Simulation summary

Calculations on KSbTe2 in C2/c with PET-MAD-S 1.6 (machine-learned potential) (remark: without LO-TO splitting) yield a highest Γ-point phonon frequency of 165 cm^-1.

Calculations on NaGeO6I in P312 (-1% biaxial strain in the (0001) plane) with r²SCAN (remark: without LO-TO splitting) yield a highest Γ-point phonon frequency of 728 cm^-1.

With EAM (force field), we obtain for intermetallic TaAu5 in C2/m (at 9 GPa) (remark: doubtful: it relaxed to a cell whose proportions differ from the given one's by over 8%; without LO-TO splitting) a highest Γ-point phonon frequency of 144 cm^-1.

With LDA, we obtain for Si2Ge3C in Imm2 (remark: without LO-TO splitting) a highest Γ-point phonon frequency of 656 cm^-1.

Calculations on intermetallic PdAu4Sn in C2/m (+1.5% biaxial strain in the (010) plane) with PBEsol (remark: without LO-TO splitting) yield a highest Γ-point phonon frequency of 145 cm^-1.

Calculations on Li2HgSiS2Se2 in Fmm2 with r²SCAN (remark: without LO-TO splitting) yield a highest Γ-point phonon frequency of 493 cm^-1.

Calculations on V2MoO8 in Cmm2 (+2% uniaxial strain along [001]) with PBEsol (remark: without LO-TO splitting) yield a highest Γ-point phonon frequency of 985 cm^-1.

With PBEsol, we obtain for La2Te3 (lanthanum(III) telluride) in R-3c (remark: without LO-TO splitting) a highest Γ-point phonon frequency of 137 cm^-1.

With PBEsol, we obtain for monoclinic Ga2S3 in Cc (at 4 GPa) (remark: without LO-TO splitting) a highest Γ-point phonon frequency of 406 cm^-1. Experimentally, Ga2S3 (Cc) at ambient pressure has a highest zone-centre phonon of 411 cm⁻¹ (powder, infrared spectroscopy).

With r²SCAN, we obtain for Sr2AgCuAs2 (strontium silver copper arsenide) in P-6m2 (remark: without LO-TO splitting) a highest Γ-point phonon frequency of 206 cm^-1.

With SevenNet-l3i5 (machine-learned potential), we obtain for NiWO4 in P2/c (remark: not the ground state; without LO-TO splitting) a highest Γ-point phonon frequency of 846 cm^-1. Measurements on it find a highest zone-centre phonon of 890 cm⁻¹ (wolframite, monoclinic P2/c, powder, Raman spectroscopy).

With SevenNet-l3i5 (machine-learned potential), we obtain for TaCo2B2 in I4/mmm (-2.25% biaxial strain in the (110) plane) (remark: without LO-TO splitting) a highest Γ-point phonon frequency of 841 cm^-1.

Calculations on intermetallic YAu5 in P6/mmm with MACE-MPA-0 (machine-learned potential) (remark: without LO-TO splitting) yield a highest Γ-point phonon frequency of 199 cm^-1.

Calculations on intermetallic SrCdAg5 in I-4m2 with HSE06 (remark: without LO-TO splitting) yield a highest Γ-point phonon frequency of 172 cm^-1.

With WC, we obtain for Li2InAlSe4 (lithium indium aluminum selenide) in I-4 (remark: without LO-TO splitting) a highest Γ-point phonon frequency of 375 cm^-1.

Calculations on Hg3Zn2S5 in R3m with Stillinger-Weber (force field) (remark: without LO-TO splitting) yield a highest Γ-point phonon frequency of 447 cm^-1.